crystal, space group, case, theory, remark, result, observed
hydrogen-free silicon oxycarbide glass with 9 atomic percent carbon (simulated as Si42C10O64), -, "one Xe atom, at one cell's bottleneck, in a ring of 7 Si and 7 O atoms, centred 2.31 Å from the nearest atom of the undisturbed glass, closest contact Xe to O 2.70 Å, at the transition state", r2SCAN+rVV10, the glass is a bond-switching model, harmonic wavenumber of the guest with the glass held still (highest mode) 170 cm-1; harmonic wavenumber of the guest with the glass held still (2nd highest mode) 120 cm-1, -
amorphous In-Ga-Zn oxide (In:Ga:Zn = 2:1:1), -, "O atom (bonded to 2 In and 2 Zn; 3.46 Å from the defect) at an O vacancy (charge 0; the missing O was bonded to 4 In; nearest metals In at 1.9 Å, In at 2.2 Å, In at 2.6 Å, In at 2.7 Å and Zn at 3.2 Å)", LAK on r2SCAN geometries, such values missed their lab check; a learned potential made the glass, quadrupole coupling C_Q of ¹⁷O 1.99 MHz, -
amorphous Al2O3 film on amorphous In3GaZn2O8, -, O atom (bonded to 3 Al at 1.74 to 2.02 Å; 4.8 Å from the defect's centre; 0.2 Å into the amorphous Al2O3 from the interface) at an O vacancy with added NH (charge 0; 1.1 Å into the amorphous In3GaZn2O8 from the interface) in a stack, r2SCAN ΔSCF on HSE06 geometries, atoms' shifts narrowly missed their lab check; one small model of the interface, core-level O 1s binding-energy shift (relative to the same atom without the defect) 0.40 eV, -
"Ge:Te (Fd-3m, 3.12 at.% substitutional, N_Te = 1.4×10²¹ cm⁻³)", -, "periodic array of neutral dopants, at the undoped r2SCAN lattice, no spin-orbit coupling, conduction band edge taken at L", DFT (r2SCAN), the same calculation in HSE06 missed its lab check; the band edge that is followed isn't the host's outermost in this method, computed change in the band gap on doping (between the host-like band edges) 0.011 eV, -
elementary step Al(N(CH3)2)3Br* → Al(N(CH3)2)3* + Br* over the Al-terminated (110) surface of γ-TiAl, -, -, r2SCAN+rVV10//rev-vdW-DF2, the same calculation in rev-vdW-DF2 missed its lab check; the slab's lower magnetic state isn't used, activation barrier from the adsorbed reactant 0.97 eV, -
insertion reaction ZnCl2 + SiH2 → Zn(SiH2Cl)Cl in the gas phase, -, -, CCSD(T)//ωB97X-D3(BJ), -, reaction enthalpy at 298 K -214.5 kJ/mol, -
reaction Ru(EtCp)2* → Ru(cyclo[C(CHCH3)CHCHCHCH])(EtCp)* + H* on Ru(0001) precovered with 10.1 H per nm², -, 1.59 nm² cell, rev-vdW-DF2, the search may have missed a lower arrangement of the layer, C-H distance in the transition state (breaking bond) 1.45 Å; magnitude of the transition state's imaginary frequency (rigid slab) 854 cm-1; net Bader charge on the adsorbate in the transition state -0.04 e; zero-point correction to the forward barrier -0.14 eV, -
YMgGa, P-62m, -, DFT (r2SCAN), -, lattice constant a 7.274 Å; lattice constant c 4.417 Å, "a = 7.269, c = 4.42 Å (293 K, diffraction)"